Ag-Au-Cu compound AgAu2Cu5 (Cmmm); EAM (force field); volume 14.0 Å³/atom
SbBiTeSe2 (Cm); rVV10; volume 31.4 Å³/atom
SnTa2S4Se2 (C2/m); BEEF-vdW; volume 24.1 Å³/atom
ordered Zr3In0.5Al0.5 (Pm-3); SevenNet-l3i5 (machine-learned potential); volume 21.7 Å³/atom
TaMo3 (P4/mmm); DFT (PBEsol); volume 15.9 Å³/atom
TiMo5Ir2 (P-4m2); MACE-MPA-0 (machine-learned potential); volume 15.2 Å³/atom
Al2SbBi (P-4m2); r²SCAN0; volume 30.1 Å³/atom
AgPS (Pnma), pressure: 1.5 GPa; hybrid DFT (HSE06); volume 20.5 Å³/atom
SnPb5Si2 (tin lead silicide) (I-4); rev-vdW-DF2; volume 35.9 Å³/atom
Au-Sn compound AuSn (I4/mmm); OFR2; volume 22.5 Å³/atom; vs measured: AuSn (P63/mmc): volume 22.35 Å³/atom (diffraction)
PbO2 (Pnnm), at 1.5 GPa; HISS; volume 13.3 Å³/atom; vs measured: PbO2 (P42/mnm) at ambient pressure: volume 13.88 Å³/atom (diffraction)
Cu3Au-type VPt3, uniaxial strain ∥ [111]: +1%; MEAM (force field); volume 14.5 Å³/atom; vs measured: unstrained VPt3 (Pm-3m): volume 14.59 Å³/atom (diffraction)
Heusler TiCo2Si; DFT-LDA; volume 11.1 Å³/atom
PbHg2Zn2Se5 (lead mercury zinc selenide) (I-4m2); MACE-MPA-0 (machine-learned potential); volume 29.4 Å³/atom
Mg5TaO6 (magnesium tantalum oxide) (C2/m); vdW-DF2 (remark: doubtful: a missing or small moment may come from starting with too little spin, or none); volume 10.6 Å³/atom
IrNi2InB (iridium nickel indium boride) (P4/mmm); DFT-LDA; volume 12.2 Å³/atom
strontium digallide (P6/mmm); optB88-vdW; volume 25.8 Å³/atom
Cd3HgTe4 (R3m); DFT (PBEsol); volume 34.3 Å³/atom
Na2CdF6 (Fm-3m); DFT-LDA; volume 12.5 Å³/atom
ZnGa2STe2Se (P1); PET-MAD-S 1.6 (machine-learned potential); volume 26.7 Å³/atom
Ca-Au-Ag-Zn compound CaAu2AgZn2 (P-3m1); AM05; volume 18.5 Å³/atom
HgTlCl (mercury thallium chloride) (P4/nmm); DFT (PBEsol); volume 28.1 Å³/atom
Hf2SnS6 (P-3m1), at 0.5 GPa; SCAN+rVV10; volume 22.1 Å³/atom
Na2LuScSeS3 (Pm); AM05; volume 21.4 Å³/atom